Simulation summary

Ga2AlP3(1 0 0) surface (space group Imm2, no. 44), 11.7 Å thick film | HSE06@PBE | theoretical direct gap E_g,dir: 2.250 eV
InGaZnO4(11-20) surface (space group R3m, no. 160), 5.0 Å thick film | HSE06@PBE | theoretical bandgap: 2.64 eV; vs experimental value: bulk InGaZnO4 (phase not stated): band gap = 3.4 eV
MoSTe (space group P3m1, no. 156) | PBE+D3(BJ) | average DOS within approximately ±0.4 eV of the Fermi level: 0.124 states/eV per atom
kesterite-type Cu2ZnSnS4, Ge dopant on a Sn site (Ge(Sn)), 1 out of 4 | GGA-PBE | a-axis lattice constant: 5.444 Å | cell parameter along the c axis: 10.86 Å | avg. dopant–NN distance (4 neighbors): 2.307 Å | per-atom volume change ΔV/V_0: -1.662 %
Sc2PBr3 (space group P4/mmm, no. 123) | GGA-PBE | a-axis lattice constant: 5.374 Å | cell parameter along the c axis: 5.317 Å
Mn3Se2Te (space group P-3m1, no. 164), Bi dopant on a Te site (Bi(Te)), 1 out of 6 | GGA-PBEsol | a-axis lattice constant: 3.803 Å | cell parameter along the c axis: 9.462 Å | avg. dopant–NN distance (6 neighbors): 2.866 Å | per-atom volume change ΔV/V_0: -0.258 %
Ag4SO (space group P-43m) | MACE-MPA-0 (machine-learned potential) | formation energy: -0.16 eV/atom
Li2Zn2SbP (space group P-4m2, no. 115) | GGA-PBEsol (remark: doubtful: the gap is so narrow that the bands may be inverted) | electron effective mass m*: 0.08 mₑ
ordered Cd0.5Zn0.5S, (11-20) film, thickness: approx. 8 Å, indexing: ordered cell, substitution: Se for outermost S | HSE06@PBE | conduction band minimum below the vacuum level: 3.60 eV
Zn2SnSiN4 (space group Pc, no. 7) | DFT-LDA | electron effective mass m*: 0.18 mₑ
HgS (space group P63mc, no. 186) | r²SCAN+D3(BJ) | theoretical energy separation between the highest filled and lowest empty states: 0.000 eV
beta-BiI (space group C2/m, no. 12), neutral I monovacancy (V(I)) (site 1 of 2), supercell of 24 atoms | HSE03 | theoretical max. energy gap near E_F: 0.727 eV | theoretical energy separation between the highest filled and lowest empty states: 0.000 eV | net μ_spin per cell: 1 Bohr magnetons | maximum local spin moment: 0.239 Bohr magnetons; vs experimental value: undoped BiI (C2/m): band gap = 0.09 eV (ARPES)
FeCoB2 (space group P21/m, no. 11) | GGA-PBEsol | average DOS within approximately ±0.4 eV of the Fermi level: 0.706 states/eV per atom | spin polarisation of the electronic states near the Fermi level: -49.76 % | maximum local spin moment: 0.979 Bohr magnetons
HfTiSi2O8 (space group I-4m2, no. 119) | GGA-PBE | mean high-frequency relative permittivity: 4.878 | isotropically averaged refractive index n(λ → ∞): 2.208 | extraordinary minus ordinary refractive index: 0.054
In2GaP3 (space group Imm2, no. 44) | r2SCAN meta-GGA | a-axis lattice constant: 4.058 Å | b lattice parameter: 12.19 Å | cell parameter along the c axis: 5.767 Å
Fe4O3F5 (space group Amm2, no. 38), neutral O monovacancy (V(O)) (site 2 of 3), supercell of 24 atoms | GGA-PBE | average outward movement of the atoms coordinating the defect site: 0.303 Å | largest host-atom relaxation distance: 0.378 Å
SnGe4C (space group P3m1, no. 156) | GGA-PBE | a-axis lattice constant: 3.922 Å | cell parameter along the c axis: 9.859 Å | density ρ: 5.327 g/cm^3 | ⟨d_NN⟩: 2.305 Å | minimum nearest-neighbour distance: 2.011 Å
Sn2GeSe6 (space group C2/m, no. 12), sheet, number of layers: 1 | PBE+D3(BJ) | ⟨d_NN⟩: 2.641 Å | z_max − z_min of the atomic positions: 3.246 Å | a-axis lattice constant: 3.749 Å | b lattice parameter: 19.46 Å
Li2AgF6(1 0 0) surface (space group P42/mnm, no. 136), 4.7 Å thick film | GGA-PBEsol | ⟨d_NN⟩: 1.893 Å | film thickness t from the outermost nuclear positions: 4.291 Å | minimum nearest-neighbour distance: 1.825 Å
FeCuIr4Se8 (space group F-43m, no. 216), neutral Se monovacancy (V(Se)) (next to 1 Cu and 3 Ir), supercell size: 28 atoms, reference: pure elements | MACE-MPA-0 (machine-learned potential) (remark: not the ground state) | defect formation energy: 2.60 eV
In2GaP2As (space group Imm2), (010) surface, 6.1 Å film | GGA-PBEsol | specific surface energy: 0.77 J/m2
SnGeSSe (space group R3m, no. 160), neutral antisite Se on the Sn sublattice (Se(Sn)), supercell of 28 atoms | GGA-PBEsol | theoretical energy separation between the highest filled and lowest empty states: 0.000 eV
PbSnO2 (space group P4/nmm, no. 129), sheet, 3 ML | rev-vdW-DF2 | ⟨d_NN⟩: 2.278 Å | z_max − z_min of the atomic positions: 12.52 Å | average interlayer distance d: 5.065 Å
FeMo (space group Pm-3m, no. 221) | EAM (force field) | alloy formation energy referenced to the Im-3m phases of molybdenum and iron: -109.8 meV atom⁻¹